Q: What does GGA-PBEsol give for Ge$_{2}$Sn$_{4}$SiC (Amm2, No. 38)?
A: The average volume per atom is 25 Å³ per atom.

In the lab, NaInS2 (R-3m) shows a volume of 20.76 Å³/atom (diffraction).
Q: What does PET-OMAD-S (machine-learned potential) give for NaInS$_{2}$ (I$\bar{4}$2d, No. 122)?
A: The average volume per atom is 26 Å³ per atom.

Task: estimate the GGA-PBEsol result for half-Heusler HfRhAs (F-43m).
Answer: average volume per atom 18 Å³ per atom

Task: estimate the r²SCAN result for ScWF$_{6}$ (Fm$\bar{3}$m, No. 225).
Answer: average volume per atom 17 Å³ per atom